{"compound": "Ga3PAsSb", "space_group": "P3m1", "method": "DFT-LDA", "average volume per atom [Å³/atom]": 23}
{"compound": "ordered Sc0.75Al0.25N", "space_group": "I4/mmm", "method": "DFT (PBEsol)", "a [angstrom]": 4.410, "unit-cell parameter c [angstrom]": 8.705, "density [g/cc]": 4.274, "nearest-neighbor distance averaged over all atoms [angstrom]": 2.147, "minimum first-shell distance around N [angstrom]": 2.089, "longest center-to-vertex distance in the N coordination polyhedron [angstrom]": 2.263}
{"compound": "Sr3Fe2O5Br2", "space_group": "I4/mmm", "expt.": "volume = 16.56 Å³/atom (diffraction)", "method": "PBE+D3(BJ)", "remark": "not the ground state", "average volume per atom [Å³/atom]": 16}
{"compound": "CsAuSe", "space_group": "Cmcm", "system": "+1.2% uniaxial strain along [100]", "method": "MACE-MPA-0 (machine-learned potential)", "remark": "doubtful: it relaxed to a cell whose proportions differ from the given one's by over 8%", "elastic strain energy [meV/atom]": 0.414, "σ_uniaxial (tensile > 0) [GPa]": 0.280}
{"compound": "TlGaPAs", "space_group": "Pmm2", "system": "-1.5% biaxial strain in the (001) plane", "method": "MACE-MPA-0 (machine-learned potential)", "elastic strain energy [meV/atom]": 2.219, "average in-plane stress (tensile positive) [GPa]": -0.954}
{"compound": "CdAl2SnO6", "space_group": "P-3m1", "method": "MACE-MPA-0+D3(BJ) (machine-learned potential)", "average volume per atom [Å³/atom]": 12}
{"compound": "MgTiGeO5", "space_group": "Amm2", "system": "+2.4% biaxial strain in the (010) plane", "method": "r²SCAN+rVV10", "computed lowest direct bandgap [eV]": 3.387}
{"compound": "SnSiO4", "space_group": "I41md", "method": "revPBE", "computed lowest direct bandgap [eV]": 2.224}